First-principles data

With G0W0@r2SCAN, we obtain for ordered Hf0.75Ti0.25 (P-6m2) (start: r²SCAN) a hot-electron lifetime at 2 eV (G0W0) of 3.7 fs, a G0W0 electron inelastic scattering length at 2 eV of 0.8 nm, a G0W0 quasiparticle lifetime of holes 2 eV below the Fermi level of 3.1 fs, a G0W0 hole inelastic mean free path at 2 eV of 0.9 nm and a G0W0 electron inelastic scattering length at 5 eV of 0.2 nm.

Measurements on MoB (I41/amd) find a volume of 10.23 Å³/atom (diffraction). With r2SCAN, we obtain for MoB (Pnma) a mean atomic volume of 10 Å3/atom.

With r2SCAN, Reuss's bound at 300 K, we obtain for Fe4Al3 (I4/mmm) a bulk modulus in the Reuss approximation at T = 300 K from the r2SCAN meta-GGA of 131.7 GPa.

Calculations on Tl3Ge3S2 (P-3m1) with HSE06 yield a theoretical Eg^dir of 0.47 eV.

Calculations on La2Bi2O7 (Fd-3m) with r2SCAN yield a mean atomic volume of 16 Å3/atom.

With r2SCAN, we obtain for Bi7TaO16 (P-1) a net magnetic moment μ of 0.0 μB per atom.

Calculations on Li3AgH4 (Pmn21) with HSE06+D3 yield a mean atomic volume of 9 Å3/atom.

Calculations on Ca6Pd3RhO12 (P-1) with r2SCAN (remark: the magnetic order is undecided) yield a largest site-resolved magnetic moment of 0.47 Bohr magnetons, a Js of 0.04 T and an energy advantage of parallel spin alignment over the best alternative arrangement of 0.0 meV per magnetic atom.

Calculations on NiWN2 (P63/mmc) with r2SCAN yield a net magnetic moment μ of 0.0 μB per atom.

Calculations on ScMgRuB6 (Pbam) with r2SCAN, with independent particles yield an imaginary refractive index k of the film at 248 nm of 1.85 and an index of refraction of the film at 248 nm of 2.10.

Calculations on SnGeSi4 (P-3m1) (temperature: 300) with HSE06 yield a largest principal value of the lattice thermal conductivity tensor at 300 K (HSE06, phonon BTE) of 49.52 W/m·K, a mean lattice contribution to the thermal conductivity at 300 K with all elements monoisotopic (Boltzmann equation, HSE06) of 42.27 W/m·K, a 4-phonon scattering normalised by total scattering for heat-transporting modes at 300 K (phonon Boltzmann equation, HSE06 hybrid DFT) of 8.1 %, a phonon mean free path at which the normalized cumulative κL reaches 0.5 (BTE with HSE06, T = 300 K) of 124.5 nm, a lattice thermal conductivity along the a axis at 300 K from the Boltzmann transport equation with HSE06 of 49.52 W/m·K and a κL along b at 300 K (BTE, HSE06) of 49.52 W/m·K.

Calculations on LiBaO (P4/nmm) with r2SCAN yield a volumetric mass density of 4.11 g/cm³, an E_compound − E_competing phases of 81 meV per atom, a cohesive energy per atom of 3.99 eV/atom and a density of states at the Fermi energy of 0.22 per eV per atom.

With r2SCAN, we obtain for Li7B8C8 (P-3m1) a bulk modulus of 148 GPa.

Calculations on MgPb2Bi2 (P-3m1) with r2SCAN yield an enthalpy of formation of 0.0 eV/atom.

Calculations on TeO2 (001) (P212121) with r2SCAN+D4 yield a γ_surf of 0.6 J/m².

Experiment gives Rb2Si4O9 (amorphous) a shear modulus of 18.2 GPa. With r2SCAN, we obtain for Rb2Si4O9 (P-1) a modulus of elasticity in shear of 14 GPa and a tensile modulus of 34 GPa.

With r2SCAN+rVV10, we obtain for Tb5S7 (C2/m) an enthalpy of formation of -2.4 eV/atom.

With Boltzmann equation in r2SCAN, we obtain for Ca6CBi2 (Fm-3m) (temperature: 300) an isotropic average of the lattice thermal conductivity tensor at 300 K (Boltzmann transport, r2SCAN meta-GGA) of 2.19 W/m·K, a minimum over directions of the lattice thermal conductivity κl at 300 K from r2SCAN Boltzmann transport of 2.19 W/m·K, a ratio of largest to smallest principal lattice thermal conductivity at 300 K from the phonon Boltzmann equation at the r²SCAN level of 1.00, a ⟨Γ/ω⟩ (phonon BTE, r2SCAN, 300 K) of 2.56 % and a wave-like tunneling fraction of the lattice thermal conductivity at 300 K from the Boltzmann transport equation with r2SCAN of 7.86 %.

With r2SCAN, we obtain for CoBO3 (R-3c) (temperature: 300, grain: 20) a lattice thermal conductivity along the c axis at 300 K (BTE, r2SCAN) of 64.57 W/m·K.

With HSE06, on the structure from r2SCAN+U, we obtain for columbite-type MnV2O6 a clamped-ion dielectric permittivity ε(∞) of 6.74.

With a thermal average over PBEsol's bands (fitted to HSE06's, with spin-orbit coupling), we obtain for Ca4SbBr5 (Cmmm) (carriers: holes) a valence-band conductivity effective mass based on HSE06 bands of 0.643 m_0.

With linear response in r2SCAN, we obtain for Li2RhH3 (Immm) (spin-orbit: if heavy) a λe-ph of 0.38.

Calculations on AgAuAs2Te2 (C2) with r2SCAN's bands fitted to HSE06's (with spin-orbit coupling) yield an energy gap Eg of the band structure used, at the HSE06+SOC level of 0.80 eV.

With HSE06, we obtain for CsNdO2 (P63/mmc) (remark: 4f levels left out) a theoretical Eg^dir of 4.32 eV and a theoretical band gap including spin-orbit coupling of 4.21 eV.